Simulation summary

Compound & Space group & Case & measured & Theory & Remark & Result \\
\hline
Mg$_{4}$TiAg & P4/mmm, no. 123 & - & - & DFT-PBEsol & - & energy of formation 0.00 eV/atom \\
Mg$_{2}$In & Immm, no. 71 & - & - & DFT-PBEsol & - & density of states within about 0.2 eV of the Fermi level 0.361 states/eV per atom; mean Fermi velocity 10.50 10⁵ m/s; shear modulus (Hill average) 17.66 GPa; Young's modulus (Hill average) 46.66 GPa; Drude plasma energy (mean over directions) 8.011 eV; resistivity times mean free path, ρλ (mean over directions) 10.33 10⁻¹⁶ Ω m² \\
Sn$_{2}$Pb$_{3}$Si$_{3}$ & R3m, no. 160 & - & - & SevenNet-0 (machine-learned potential) & - & volume 28.8 Å³/atom \\
SrCaAlTaO6 & F-43m & - & - & DFT (LDA) & - & energy of formation -3.60 eV/atom \\
InAsO3 & R3m & - & - & rSCAN & - & calculated band gap 3.33 eV \\
CsRbAuF$_{6}$ & Cm, no. 8 & ε$_{biax}$ = +2% in the (010) plane & - & r2SCAN+SOC & - & calculated band gap 0.00 eV \\
HfPt$_{7}$ & Fm$\bar{3}$m, no. 225 & - & - & MACE-MPA-0 (machine-learned potential) & - & bulk modulus 241 GPa \\
In$_{3}$Pb & Pm$\bar{3}$m, no. 221 & - & - & WC & doubtful & density of states within about 0.2 eV of the Fermi level 0.397 states/eV per atom; mean Fermi velocity 10.33 10⁵ m/s \\
RhPtAl$_{2}$ & Cmmm, no. 65 & lattice fixed to that of RhNiAl$_{2}$ & - & DFT-r2SCAN & without LO-TO splitting & top optical phonon 376 cm-1 \\
CaAgP & P6$_{3}$/mmc, no. 194 & - & CaAgP (P-62m): volume = 19.93 Å³/atom (diffraction) & SCAN+rVV10 & - & volume 20.5 Å³/atom \\
CaPdLiZn & R3m, no. 160 & - & - & PET-MAD-S 1.6 (machine-learned potential) & - & elastic constant C44 17.52 GPa; Poisson's ratio (Hill average) 0.317; longitudinal speed of sound in a polycrystal 3.990 km/s; transverse speed of sound in a polycrystal 2.066 km/s; elastic Debye temperature 251.9 K \\
PbSi$_{6}$C & P3m1, no. 156 & - & - & DFT-PBEsol & - & energy of formation 0.42 eV/atom \\
Fe$_{3}$Ir$_{4}$Ga & P4/mmm, no. 123 & - & - & DFT-HSE06 & - & energy of formation -0.46 eV/atom \\
MgNi2Ga & P63/mmc & - & - & DFT (LDA) & - & density of states within about 0.2 eV of the Fermi level 0.518 states/eV per atom \\
PdGaSn & F$\bar{4}$3m, no. 216 & - & - & DFT (LDA) & without LO-TO splitting & top optical phonon 170 cm-1 \\
NiCuTe & F-43m & - & - & TM & - & energy of formation -0.09 eV/atom \\
Mn$_{2}$B$_{2}$Si & Cmmm, no. 65 & - & - & r2SCAN+rVV10 & - & density of states within about 0.2 eV of the Fermi level 0.341 states/eV per atom \\
Pb$_{4}$S$_{3}$Se & C2/m, no. 12 & - & - & DFT-r2SCAN & doubtful & hole mass (harmonic mean over directions) 0.147 m_e \\
K$_{4}$H$_{3}$F & I4/mmm, no. 139 & pressure: 3 GPa & - & DFT-PBEsol & - & static permittivity 6.0 \\
Sr4SbPBr2 & I-4m2 & - & - & DFT-r2SCAN & without LO-TO splitting & top optical phonon 255 cm-1 \\
sinoite (disilicon dinitride oxide) & - & shear strain of +3.38% between the [001] and [100] directions & - & DFT-PBEsol & - & calculated smallest direct gap 4.922 eV \\
Cu$_{2}$VTe$_{4}$ & P$\bar{4}$2m, no. 111 & - & - & SCAN+rVV10 & - & density of states within about 0.4 eV of the Fermi level 0.632 states/eV per atom \\
BaSr2Tl3Sn3H3 & R3 & - & - & DFT-r2SCAN & - & energy of formation -0.37 eV/atom \\
Na$_{2}$RbPS$_{4}$ & I$\bar{4}$2m, no. 121 & - & - & DFT-r2SCAN & - & lowest optical phonon at the zone centre (negative if imaginary) 59.99 cm⁻¹; mean electronic relative permittivity 3.368; long-wavelength refractive index (mean over directions) 1.835; birefringence (extraordinary less ordinary index) 0.010 \\